First-principles data

WC predicts that CaZrO3 [Pm-3m] (on the lattice of CaTiO3) has a mean electron effective mass of 0.44 electron masses. HSE06@PBE gives monoclinic Ba8NBi4F [#12] (+1% strain applied along the [001] axis) (remark: doubtful: the step to a band edge, which was taken from another method's bands, may not hold here) a calculated smallest direct gap of 1.066 eV. MACE-MPA-0 (machine-learned potential) gives tetragonal Zn3CdO4 [#115] a shear modulus (Hill average) of 32.33 GPa, a Young's modulus (Hill average) of 88.67 GPa, an elastic constant C11 of 176.4 GPa, an elastic constant C12 of 63.82 GPa, an elastic constant C13 of 103.2 GPa and an elastic constant C33 of 139.5 GPa. PBE predicts that scheelite-type MoCaO4 (-1.5% biaxial strain in (001), no Poisson relaxation) has a calculated band gap of 3.33 eV. When unstrained MoCaO4 (tetragonal scheelite, I41/a) is measured, the band gap is 4.5 eV (single crystal, optical absorption). PBE+D3(BJ) gives monoclinic ReMoW2Te8 [#6] (-1.6% strain applied along the [100] axis) a density of states within about 0.4 eV of the Fermi level of 0.358 states/eV per atom, an energy relative to the unstrained cell of 2.861 meV/atom and a uniaxial stress, positive in tension of -2.248 GPa. MACE-MPA-0 (machine-learned potential) predicts that TiPd5 [F-43m] has a volume of 16.4 Å³ per atom. PBEsol predicts that orthorhombic Zr2CaBaO6 [#44] (+3% [001]/[010] shear strain) has a calculated smallest direct gap of 3.652 eV. r2SCAN predicts that trigonal SnGe5Si2 [#156] (P3m1 chemical order, 10% hetero-pairs) has a formation energy of 0.07 eV per atom. PBE+D3(BJ) predicts that orthorhombic AlIn3NSb3 [#25] has a density of states within about 0.2 eV of the Fermi level of 0.204 states/eV per atom. PBE gives cubic TlNa [#227] a density of states within about 0.2 eV of the Fermi level of 0.417 states/eV per atom and a mean Fermi velocity of 6.653 10⁵ m/s. MACE-MPA-0 (machine-learned potential) predicts that trigonal Zn2SrPAs [#156] (remark: without LO-TO splitting) has a highest zone-center phonon frequency of 254 cm⁻¹. r2SCAN predicts that hexagonal InAu2 [#194] has a formation energy of -0.12 eV per atom. SevenNet-0 (machine-learned potential) gives orthorhombic Pt4GeSi3 [#26] (remark: without LO-TO splitting) a highest zone-center phonon frequency of 369 cm⁻¹. r2SCAN predicts that orthorhombic MnIO4 [#62] has a net magnetic moment of 0.67 μB per atom. SevenNet-0 (machine-learned potential) predicts that monoclinic SnNiAg2 [#6] (+3.6% biaxial strain in (001), no Poisson relaxation) has an energy relative to the unstrained cell of 20.29 meV/atom and a mean in-plane stress, positive in tension of 4.696 GPa. r2SCAN predicts that monoclinic CoLiF4 [#14] (-2% strain applied along the [100] axis) (remark: not the ground state) has a volume of 10.5 Å³ per atom. In experiments on unstrained CoLiF4 (P21/c), the volume is 10.65 Å³/atom (diffraction).